{"compound": "Ru-Pt compound Ru5Pt3", "space_group": "P-6m2", "system": "+1% (0001) biaxial strain", "method": "r²SCAN", "DOS near E_F (about ±0.2 eV) [states/eV per atom]": 1.110, "strain energy [meV per atom]": 4.856, "mean in-plane stress (negative in compression) [GPa]": 5.284}
{"compound": "Ni-Al compound Ni3Al4", "space_group": "C2/m", "system": "[010] axis strained uniaxially by -2%", "method": "PBE+rVV10L", "DOS near E_F (about ±0.2 eV) [states/eV per atom]": 0.478}
{"compound": "In-Cu-Sn-Bi compound InCuSnBi", "space_group": "P3m1", "method": "LDA", "DOS near E_F (about ±0.2 eV) [states/eV per atom]": 0.509, "average Fermi velocity [10⁵ m/s]": 8.260}
{"compound": "Cu2PH", "space_group": "P-6m2", "system": "at 6 GPa", "method": "PBEsol+SOC", "DOS near E_F (about ±0.2 eV) [states/eV per atom]": 0.342, "average Fermi velocity [10⁵ m/s]": 6.703}
{"compound": "Sr-Hf compound SrHf7", "space_group": "Pmm2", "method": "PBE", "DOS near E_F (about ±0.2 eV) [states/eV per atom]": 0.878, "modulus of rigidity (Hill average) [GPa]": 45.72, "aggregate Young's modulus Y (VRH) [GPa]": 115.4}
{"compound": "Sn2TaS4Se2", "space_group": "P-3m1", "method": "optB88-vdW", "DOS near E_F (about ±0.2 eV) [states/eV per atom]": 0.258}
{"compound": "hafnium phosphide (Hf2P)", "space_group": "P-62m", "method": "r²SCAN", "DOS near E_F (about ±0.2 eV) [states/eV per atom]": 0.603}
{"compound": "Mg2HfSiP4", "space_group": "I-4", "system": "at 10 GPa", "method": "PBEsol", "DOS near E_F (about ±0.2 eV) [states/eV per atom]": 0.419}
{"compound": "zirconium tantalum carbide (ZrTa4C5)", "space_group": "R-3m", "method": "r²SCAN", "DOS near E_F (about ±0.2 eV) [states/eV per atom]": 0.269}
{"compound": "tantalum vanadium telluride (TaVTe8)", "space_group": "P422", "system": "+3.6% (110) biaxial strain", "method": "SCAN", "DOS near E_F (about ±0.2 eV) [states/eV per atom]": 0.237, "DOS spin polarization near E_F [%]": -27.30, "largest single-site spin moment (m_max) [μ_B]": 1.696}
{"compound": "La-Nd-Bi compound LaNdBi2", "space_group": "R-3m", "method": "PBE", "DOS near E_F (about ±0.2 eV) [states/eV per atom]": 1.530, "average Fermi velocity [10⁵ m/s]": 1.222, "DOS spin polarization near E_F [%]": 84.78, "largest single-site spin moment (m_max) [μ_B]": 3.129}
{"compound": "iron platinum boride (FePtB2)", "space_group": "I-4m2", "method": "LDA", "DOS near E_F (about ±0.2 eV) [states/eV per atom]": 0.646, "DOS spin polarization near E_F [%]": -70.15, "largest single-site spin moment (m_max) [μ_B]": 0.682}
{"compound": "TiHfCN", "space_group": "R3m", "system": "-0.5% uniaxial strain along [11-20]", "method": "rSCAN", "DOS near E_F (about ±0.2 eV) [states/eV per atom]": 0.297, "average Fermi velocity [10⁵ m/s]": 6.712}
{"compound": "Ni-Ag compound NiAg", "space_group": "R-3m", "method": "r²SCAN", "remark": "doubtful", "DOS near E_F (about ±0.2 eV) [states/eV per atom]": 0.922, "DOS spin polarization near E_F [%]": -65.38}
{"compound": "Ti4CN3", "space_group": "Cmmm", "system": "-1% (001) biaxial strain", "method": "r²SCAN", "DOS near E_F (about ±0.2 eV) [states/eV per atom]": 0.354, "strain energy [meV per atom]": 4.043, "mean in-plane stress (negative in compression) [GPa]": -6.439}
{"compound": "Fe-Pt compound Fe2Pt3", "space_group": "R-3m", "system": "-1.5% (0001) biaxial strain", "method": "LDA", "DOS near E_F (about ±0.2 eV) [states/eV per atom]": 1.215, "DOS spin polarization near E_F [%]": -24.38, "largest single-site spin moment (m_max) [μ_B]": 2.612, "mean in-plane stress (negative in compression) [GPa]": -3.410}
{"compound": "ordered GaTe0.5S0.5", "space_group": "P4/mmm", "system": "at 4 GPa", "method": "SCAN", "DOS near E_F (about ±0.2 eV) [states/eV per atom]": 0.291, "average Fermi velocity [10⁵ m/s]": 10.09}
{"compound": "MoTaAs2Cl2", "space_group": "P-6m2", "method": "WC", "DOS near E_F (about ±0.2 eV) [states/eV per atom]": 0.622}
{"compound": "indium monoantimonide", "space_group": "P4/nmm", "system": "lattice fixed to that of InBi", "method": "PBE+D3(BJ)", "remark": "doubtful", "DOS near E_F (about ±0.2 eV) [states/eV per atom]": 0.330, "bare c-axis plasma frequency ω_p,c [eV]": 2.945, "out-of-plane (c-axis) ρλ product [10⁻¹⁶ Ω m²]": 35.24}
{"compound": "caesium silver indium bromide", "space_group": "P4/mmm", "system": "lattice fixed to that of Cs2AgBiBr6", "method": "PBEsol", "DOS near E_F (about ±0.2 eV) [states/eV per atom]": 0.119}
{"compound": "SrNbO3", "space_group": "P4/mbm", "system": "+1.6% uniaxial strain along [001]", "method": "LDA (VWN)", "DOS near E_F (about ±0.2 eV) [states/eV per atom]": 0.252}
{"compound": "ordered Hf0.25Ti0.75N", "space_group": "Cmmm", "method": "PBEsol", "DOS near E_F (about ±0.2 eV) [states/eV per atom]": 0.418}
{"compound": "ReRh3", "space_group": "P63/mmc", "method": "PBE", "DOS near E_F (about ±0.2 eV) [states/eV per atom]": 1.143}
{"compound": "Li-Ni-Al compound LiNiAl2", "space_group": "Fm-3m", "system": "lattice fixed to that of LiIrAl2", "method": "PBE", "DOS near E_F (about ±0.2 eV) [states/eV per atom]": 0.269, "average Fermi velocity [10⁵ m/s]": 9.018, "largest single-site spin moment (m_max) [μ_B]": 0.000}
{"compound": "NiAs-type manganese monotelluride", "method": "PBEsol", "remark": "doubtful", "DOS near E_F (about ±0.2 eV) [states/eV per atom]": 0.164}
{"compound": "Fe-Pt-Ni compound FePtNi6", "space_group": "P4/mmm", "method": "PBEsol", "DOS near E_F (about ±0.2 eV) [states/eV per atom]": 1.237, "DOS spin polarization near E_F [%]": -62.78, "largest single-site spin moment (m_max) [μ_B]": 2.780}
{"compound": "titanium tungsten silicide (TiWSi4)", "space_group": "F222", "system": "+0.8% (001) biaxial strain", "method": "PBEsol", "DOS near E_F (about ±0.2 eV) [states/eV per atom]": 0.334, "strain energy [meV per atom]": 1.593, "mean in-plane stress (negative in compression) [GPa]": 2.546}
{"compound": "titanium niobium oxide (TiNbO4)", "space_group": "Cmmm", "method": "LAK", "DOS near E_F (about ±0.2 eV) [states/eV per atom]": 0.556}
{"compound": "MoLu2N2O2", "space_group": "P-6m2", "system": "at 2.5 GPa", "method": "PBE+U", "DOS near E_F (about ±0.2 eV) [states/eV per atom]": 0.229, "largest single-site spin moment (m_max) [μ_B]": 0.412}
{"compound": "molybdenum rhenium selenide (MoReSe4)", "system": "nanosheet, lattice fixed to that of MoReS4", "method": "RPBE", "DOS near E_F (about ±0.2 eV) [states/eV per atom]": 0.413}
{"compound": "Ga2AlNAs2", "space_group": "P3m1", "method": "PBE", "DOS near E_F (about ±0.2 eV) [states/eV per atom]": 0.075, "modulus of rigidity (Hill average) [GPa]": 32.60, "aggregate Young's modulus Y (VRH) [GPa]": 86.10, "c11 [GPa]": 114.4, "c12 [GPa]": 72.11, "c13 [GPa]": 43.16}
{"compound": "monostrontium ruthenate", "space_group": "Imma", "method": "PBEsol", "DOS near E_F (about ±0.2 eV) [states/eV per atom]": 0.473, "DOS spin polarization near E_F [%]": -25.63, "largest single-site spin moment (m_max) [μ_B]": 0.965, "measured": "SrRuO3 (Pnma): ordered moment 1.4 μB (for Ru, neutron powder diffraction)"}